Simulation summary

Formula  Space group  Case  Theory  Remark  Result  measured
rhombohedral NaMnWCl₆  R3, No. 146  -  DFT (r2SCAN)  -  magnetisation μ0M in r2SCAN 0.11 T  -
cubic K₃Sb  -  -  r²SCAN+rVV10  -  bulk modulus 16 GPa  -
monoclinic NaNiFeF₇  C2/c, No. 15  -  r²SCAN+U  -  net magnetic moment 0.00 μB per atom  -
rhombohedral AgAsS₂  R3̄m, No. 166  -  DFT (PBE)  -  volume 19.3 Å³ per atom  AgAsS2 (R-3): volume 21.44 Å³/atom (diffraction)
monoclinic KLaTi₂S₆  C2/m, No. 12  -  DFT (r2SCAN)  -  shear modulus 14 GPa; Young's modulus 35 GPa  -
monoclinic Li₂CuO₂  P2₁/c, No. 14  -  r²SCAN+rVV10  -  formation energy -1.44 eV per atom  Li2CuO2 (Immm): formation enthalpy -778.2 kJ/mol (powder, 298 K, oxide melt drop solution calorimetry)
cubic Na₂S  -  -  r²SCANh  -  theoretical band gap 3.65 eV  -
tetragonal LaFeB  P4/nmm, No. 129  -  r²SCAN+rVV10  -  formation energy -0.22 eV per atom  -
cubic BaAlBO₄  F4̄3m, No. 216  -  DFT (r2SCAN)  -  net magnetic moment 0.00 μB per atom  -
tetragonal La₂Co₃Si₃  P4/nmm, No. 129  -  DFT (r2SCAN)  -  formation energy -0.64 eV per atom  -
orthorhombic Li₂NiF₄  Imma, No. 74  -  DFT (r2SCAN)  -  net magnetic moment 0.00 μB per atom  -
orthorhombic Ca₂Si  Pnma, No. 62  -  hybrid DFT (HSE06)  -  theoretical band gap 0.71 eV  band gap 0.9 eV (298 K, from conductivity slope or optical absorption edge, not stated which)
rhombohedral ThNF  R3̄m, No. 166  -  r²SCAN+rVV10  -  formation energy -3.18 eV per atom  -
orthorhombic ScSI  Pmmn, No. 59  -  HSE06+D3  -  net magnetic moment 0.00 μB per atom  -
marcasite LiO2  Pnnm  -  r²SCAN+rVV10  -  density 2.46 g/cm³; energy above competing phases 30 meV/atom; cohesive energy 3.48 eV/atom  -
tetragonal SrPa₂O₆  P4/mmm, No. 123  -  DFT (r2SCAN)  -  net magnetic moment 0.00 μB per atom  -
cubic K₂NiH₆  Fm3̄m, No. 225  -  DFT (r2SCAN)  -  formation energy -0.28 eV per atom  -
tetragonal AgPb₂BS₄  I4̄2m, No. 121  -  hybrid DFT (HSE06)  -  theoretical least direct gap 0.46 eV  -
CrVO5  Pmn21  -  r²SCAN+rVV10  -  density 3.48 g/cm³; cohesive energy 5.47 eV/atom  -
orthorhombic EuMgF₄  Cmcm, No. 63  -  DFT (r2SCAN)  -  volume 13.4 Å³ per atom  -
tetragonal Na₂TlVO₄  I4̄2m, No. 121  -  DFT (r2SCAN)  -  formation energy -2.11 eV per atom  -
orthorhombic BNI  Aem2, No. 39  -  r²SCAN+rVV10  -  density 4.19 g/cm³; energy above competing phases 15 meV/atom; cohesive energy 5.08 eV/atom  -
ZrV2N2  R-3m  -  DFT (PBE)  -  bulk modulus 228 GPa  -
cubic Li₄GeO₄  P4̄3m, No. 215  -  DFT (r2SCAN)  -  density 3.36 g/cm³; energy above competing phases 136 meV/atom; cohesive energy 4.41 eV/atom  -
Ruddlesden–Popper Sr₃V₂O₇  -  -  DFT (r2SCAN)  -  largest atomic moment 0.81 μB; magnetisation 0.16 T; size of the spin polarisation at Fermi level 100 %; lead of parallel spins over the best other order 0.0 meV per magnetic atom  -
triclinic LiFe(SO₄)F₂  P1̄, No. 2  element: Li  r²SCAN+U  -  energy above rivals once emptied of Li 167 meV per atom  -
rhombohedral Na₂MgSc₂S₅  R3m, No. 160  gap: HSE06  the Bethe-Salpeter equation (on r²SCAN's bands)  -  binding energy of the lowest singlet exciton by the Bethe-Salpeter equation 0.319 eV; height of the lowest singlet exciton above the lowest triplet 1.2 meV  -
orthorhombic Fe₂SiSe₄  Pnma, No. 62  -  r²SCAN+rVV10  -  volume 20.9 Å³ per atom  -
β-Co(OH)₂  -  -  DFT (r2SCAN)  the magnetic order is undecided  net magnetic moment 0.00 μB per atom  -
triclinic V₄O₇  P1̄, No. 2  -  hybrid DFT (HSE06)  -  theoretical least direct gap 1.54 eV; density 4.75 g/cm³  band gap 0.15 eV
monoclinic Ra₂AcTaO₆  C2/m, No. 12  -  PBEsol, harmonic  -  lowest optical phonon at Γ (negative if imaginary) by PBEsol 56 cm⁻¹; highest phonon at Γ without the LO shift by PBEsol 761 cm⁻¹; lowest phonon among the waves that double the cell (negative if imaginary) by PBEsol 21 cm⁻¹; most imaginary phonon (negative, or 0 if there is none) by PBEsol 0 cm⁻¹; top of the phonon spectrum by PBEsol 762 cm⁻¹; mean phonon frequency by PBEsol 243 cm⁻¹  -
InTaO3  R3  -  DFT (r2SCAN)  -  net magnetic moment 0.00 μB per atom  -